Calculated properties

In the lab, MgTe (P63mc) shows a volume of 32.42 Å³/atom (diffraction). We ran DFT (PBE) on MgTe (F-43m) and found that its atomic volume is 34.5 Å³ per atom.
We ran rVV10 on MoWO6 (Pm) and found that its atomic volume is 12.9 Å³ per atom.